Computed values

Within HSE06@PBE, the (10-10) face of wurtzite Si0.5Ge0.5 (P6_3mc, hexagonal) (6.8 Å film, hydrogen-capped) is found to have a theoretical smallest direct gap of 1.736 eV. 2H-WSSe was studied in HSE06, where its theoretical smallest direct gap equals 2.120 eV. When WSSe (alloy, P63/mmc) is measured, the optical gap is 1.77 eV (1 layer, micro-photoluminescence peak). The (10-10) face of AgLiCl2 (R-3m, rhombohedral) (7.5 Å film) was studied in PBE, where its theoretical smallest direct gap equals 2.304 eV. A free-standing 2D crystal of gamma-GaSe (R3m, rhombohedral) (2 layers) was studied in PBE0@PBE, where its theoretical smallest direct gap equals 2.897 eV. In the lab, GaSe (R3m) shows a band gap of 2.3 eV (film, doped, 3 layers, 77 K, Scanning tunnelling spectroscopy). Within HSE06@PBE, a free-standing 2D crystal of ordered SnS0.5Se1.5 (Pc, monoclinic) (1 layer) is found to have a theoretical smallest direct gap of 1.652 eV. A free-standing 2D crystal of SnSSe (P6_3mc, hexagonal) (2 layers) was studied in r²SCAN+D3(BJ), where its theoretical smallest direct gap equals 1.528 eV. The (010) face of Ga3PAsSb (Cm, monoclinic) (4.1 Å film) was studied in PBE0@PBE, where its theoretical smallest direct gap equals 2.993 eV. The (001) face of rocksalt BaSe (13.3 Å film) was studied in PBE, where its theoretical smallest direct gap equals 1.937 eV. In experiments on bulk BaSe (NaCl type, Fm-3m), the smallest direct gap is 3.66 eV (single crystal, 2 K, direct gap at X point). Within r²SCAN+D3(BJ), a free-standing 2D crystal of InGaSeTe (Cm, monoclinic) (2 layers) is found to have a theoretical smallest direct gap of 1.468 eV. A (001)-cut slab of RbBr (about 10 Å thick, with K for the outermost Rb) was studied in HSE06, where its theoretical smallest direct gap equals 5.430 eV. Within HSE06, Cd3SeTe2 (I-4m2) is found to have a theoretical smallest direct gap of 1.473 eV. Within r2SCAN, the (001) face of ordered Ge0.5Si0.5O2 (P2/c, monoclinic) (9.3 Å film) is found to have a theoretical smallest direct gap of 4.110 eV. The (100) face of In2GaAs2Sb (Imm2, orthorhombic) (4.3 Å film) was studied in r2SCAN, where its theoretical smallest direct gap equals 1.828 eV. The (10-10) surface of lonsdaleite (C) (P63/mmc) (4.4 Å film, hydrogen-capped) was studied in r2SCAN, where its theoretical smallest direct gap equals 3.049 eV. Measurements on bulk C (diamond, Fd-3m) find a smallest direct gap of 7.4 eV (single crystal, 300 K, type IIa, optical). Within r2SCAN, the (11-20) face of CdSnSb2 (R3m, rhombohedral) (9.3 Å film) is found to have a theoretical smallest direct gap of 0.439 eV. The (010) surface of marcasite-type OsP2 (Pnnm) (8.8 Å film) was studied in AM05 (remark: doubtful: the gap is so narrow that the bands may be crossed or inverted), where its theoretical smallest direct gap equals 0.640 eV.